Calculated properties

formula; space group; theory; volume [Å³/atom]; observed
RbK6O2; Ibam; r²SCAN+rVV10; 53.0; -
C6H15BaO13P3; P-1; r²SCAN+rVV10; 9.9; volume 10.31 Å³/atom (293 K, diffraction)